Calculated properties

According to DFT (r2SCAN), In1 Sr2 (#62) has a V/N of 39.4 A^3/atom.
According to DFT (PBEsol), As2 H1 Na5 (#99) has a theoretical density of 2.50 g/cm³.
According to r²SCAN with independent particles and rev-vdW-DF2's gap, where absorption reaches 1 per μm, α-ZrNI (Pmmn) has an absorption onset (α = 1 μm⁻¹) of 1.53 eV.
At the HSE06+D3 level, Br2 Se1 Zn2 (#36) shows a calculated minimum vertical gap between the valence and conduction bands of 3.32 eV, a theoretical density of 4.72 g/cm³ and a decomposition energy ΔEd (compound minus competing phases) of 11 meV/atom.
According to r²SCAN+rVV10, ReAlSi (Cm) has a formation energy of -0.49 eV per atom.
According to DFT (r2SCAN), HfCl4 (hafnium(IV) chloride) (#13) has an ε∞ of 3.17.
According to hybrid DFT (HSE06), Lu1 Na3 O5 Ti1 (#5) has a calculated minimum vertical gap between the valence and conduction bands of 5.03 eV and a theoretical density of 5.16 g/cm³.
At the DFT (r2SCAN) level, C1 Sc2 Si2 Y2 (#139) shows a V/N of 20.6 A^3/atom.
According to hybrid DFT (HSE06), KHgF3 (Pm-3m) has a calculated minimum vertical gap between the valence and conduction bands of 5.26 eV.
According to hybrid DFT (HSE06), Ba1 O5 Si1 Sr2 (#140) has a calculated minimum vertical gap between the valence and conduction bands of 5.43 eV.
Experiment gives NiTe2 (P-3m1) a volume of 22.94 Å³/atom (diffraction). According to r²SCAN+rVV10, 1T-NiTe2 (P-3m1) has a V/N of 22.6 A^3/atom.
At the an independent-particle absorption spectrum (r²SCAN, shifted to HSE06's gap) level, C4 Hg1 N4 S4 Sr1 (#23) (gap: HSE06, wavelength: 589, thickness: 500) shows a calculated absorption onset relative to the band gap of 0.17 eV, a variation of the optical absorption onset with polarisation of 0.28 eV, an abs. coeff. (589 nm) of 0.00 per μm, a theoretical maximum solar cell efficiency for a film 500 nm thick of 2.0 %, a refractive index at 589 nm of 2.02 and a Δn at 589 nm of 0.600.